crystal	symmetry	system	measured	functional	remark	result
magnesium metagermanate (001)	#12	thickness t = 11.8 Å	-	DFT (LDA)	doubtful: it includes the strain energy of another functional's geometry	surface energy 1.11 J/m2
Au2PbP2	Cmcm	-	-	DFT-r2SCAN	-	density of states within about 0.4 eV of the Fermi level 0.309 states/eV per atom
In4PAsSb2	R3m	neutral As vacancy, 32-atom cell	-	DFT-PBEsol	doubtful	density of states within about 0.4 eV of the Fermi level 0.179 states/eV per atom
silica (010)	#9	thickness t = 8.7 Å	SiO2 (amorphous): ionisation energy 9.4 eV	HSE06@PBE	-	ionization potential 7.92 eV
chalcopyrite-type zinc germanium phosphide (110)	-	thickness t = 5.8 Å	ZnGeP2 (I-42d): electron affinity 3.5 eV	r²SCAN+D3(BJ)	-	electron affinity 5.17 eV
NbSiC2	#160	-	-	DFT-r2SCAN	-	density of states within about 0.4 eV of the Fermi level 0.383 states/eV per atom
MgZnO2	R-3m	P substituting for O (next to 3 Mg and 3 Zn), 1 in 16	-	DFT-PBE	-	substitution energy 6.71 eV
Ge4CSi3	#156	-	-	rev-vdW-DF2	-	density of states within about 0.4 eV of the Fermi level 0.104 states/eV per atom; energy of mixing from Ge5Si3 and C5Si3 in the P3m1 structure 289.4 meV/atom
TiGa3O6	R3	-	-	optB88-vdW	-	magnetic moment 0.09 μB/atom
LiMnAs	#129	-	ordered moment 3.72 μB (for Mn, at 1.6 K, by neutron diffraction, on a powder)	DFT (LDA)	-	density of states within about 0.4 eV of the Fermi level 0.252 states/eV per atom; largest spin moment on one atom 3.495 μB
ScInN2	#166	Ti-on-In substitution (TiIn), biaxially strained by +1.6% in the (0001) plane ({111} in cubic notation), substituted fraction 1/7	-	DFT-PBEsol	-	lattice constant a 3.300 Å; lattice constant c 15.28 Å; mean distance from the doped site to its 6 nearest neighbours 2.203 Å; change in volume per atom -0.857 %
InAl2N3	#4	Sn-on-In substitution (SnIn), 1 out of 4	-	DFT-PBE	-	lattice constant a 3.258 Å; lattice constant b 5.290 Å; lattice constant c 8.768 Å; mean distance from the doped site to its 4 nearest neighbours 2.152 Å; change in volume per atom 0.901 %
aluminum oxychloride	#59	P-on-O substitution (PO), 1 out of 8	-	r²SCAN+D3(BJ)	doubtful	substitution energy 9.42 eV
magnesium alanate	#164	-	a = 5.21, c = 5.84 Å (8 K, X-ray and neutron powder diffraction), density 1.1 g/cm³	PBE+D3(BJ)	-	lattice constant a 5.179 Å; density 1.088 g/cm³; mean distance to the nearest neighbour 1.638 Å; mean spacing of the layers 5.670 Å
corundum-type indium sulfide (10-11)	-	thickness t = 11.0 Å	-	HSE06@PBE	-	ionization potential 7.05 eV
Pt2SSe3	Cm	(010) surface, 7.4 Å film	-	DFT-PBEsol	-	mean distance to the nearest neighbour 2.380 Å; distance between the film's outermost nuclei 5.809 Å; shortest distance between two atoms 2.261 Å
Pb4S3Se	R-3m	(10-10) surface, 6.2 Å film	-	DFT-PBE	-	electron affinity 4.27 eV
Al4BSb5 (100)	#44	thickness t = 8.4 Å	-	DFT-PBEsol	-	mean distance to the nearest neighbour 2.502 Å; distance between the film's outermost nuclei 7.232 Å; shortest distance between two atoms 2.250 Å
In3NAs2 (11-20)	#156	thickness t = 6.0 Å	-	DFT-PBE	-	ionization potential 4.85 eV
WMoTe4	#51	nanosheet, 1 layer thick	-	rev-vdW-DF2	-	theoretical band gap 1.11 eV
SnCSi6	R3m	-	-	DFT-PBE	-	density of states within about 0.4 eV of the Fermi level 0.142 states/eV per atom
Si3C2Ge	I-4m2	(100) surface, 8.2 Å film	-	DFT-PBEsol	-	work function 4.53 eV
TaNbV2O10	#6	-	-	LAK	doubtful	hole mass (harmonic mean over directions) 3.487 m_e
Zr3CN	#155	-	-	DFT-PBEsol	-	density of states within about 0.4 eV of the Fermi level 0.606 states/eV per atom
WC-type niobium nitride (11-20)	#187	thickness t = 13.3 Å	-	DFT-PBE	-	density of states within about 0.2 eV of the Fermi level 0.395 states/eV per atom
GeSSe	-	sheet	-	r²SCAN+D3(BJ)-ATM	-	electron affinity 5.88 eV
RuFe	Pm-3m	(110) surface, 6.3 Å film	-	DFT-PBE	-	work function 4.86 eV
In2SeS	#164	nanosheet, 1 layer thick	-	HSE06@PBE	-	theoretical band gap 2.44 eV
LiOs2AgO6	#155	C-on-O substitution (CO) (next to 1 Li and 2 Os), 1 out of 24	-	DFT-PBE	doubtful: it includes the strain energy of another functional's geometry	substitution energy 3.12 eV
epsilon-indium monoselenide	-	nanosheet, 3-layer stack	InSe (P-6m2): optical gap 2.84 eV (film, 1 layer, 300 K, photoluminescence)	RPBE+D3	-	theoretical smallest direct gap 0.974 eV
BeZnO2	I-42d	(110) surface, 6.1 Å film	-	DFT-PBE	-	electron affinity 3.57 eV
zinc-blende germanium carbide	#216	-	-	GFN1-xTB (tight binding)	-	theoretical band gap 3.02 eV